DFT results

With r2SCAN+U, we obtain for LiMnCrO3 (C2) a density of 4.70 g cm⁻³ and a ΔE vs. competing phases of 29 meV atom⁻¹.
With HSE, we obtain for β-LiAsSe₂ a computed smallest direct gap of 1.35 eV. Experiment gives it a band gap of 1.06 eV (powder).
With r2SCAN+rVV10, we obtain for NaCdSb (F-43m, cubic) a modulus of rigidity of 21 GPa and an E of 54 GPa.
With r²SCAN, we obtain for ThCoGa (P-62m, hexagonal) (no spin) a density of 10.77 g cm⁻³, a cohesive energy Ec of 4.95 eV per atom and a DOS at EF of 0.662 per eV per atom.
Calculations on LiAgAl₂Se₄ (I-4, tetragonal) with r²SCAN yield a net spin moment of 0.00 Bohr magnetons per atom.
Calculations on NO2Cl (P212121) with r2SCAN+D4 yield a volume per atom of 18.2 Å^3/atom.
With r2SCAN+rVV10, we obtain for Lu₂MgS₄ thiospinel a density of 5.14 g cm⁻³, a ΔE vs. competing phases of -6 meV atom⁻¹ and a cohesive energy Ec of 5.49 eV per atom.
With r2SCAN+D4, we obtain for PSI3 (P21/m) a density of 3.60 g cm⁻³.
With r²SCAN, we obtain for MnFe3As2 (P4mm) a volume per atom of 14.2 Å^3/atom.
With r²SCAN, we obtain for Rh₃Te₂ (Cmcm, orthorhombic) a volume per atom of 18.0 Å^3/atom. Measurements on it find a volume of 17.70 Å³/atom (diffraction).
With HSE06+D3, we obtain for Cu₂ZrCl₆ (P-31m, trigonal) a volume per atom of 21.4 Å^3/atom.
With r²SCAN, we obtain for LiYSiO₄ (Pnma, orthorhombic) a formation energy of -3.25 eV per atom.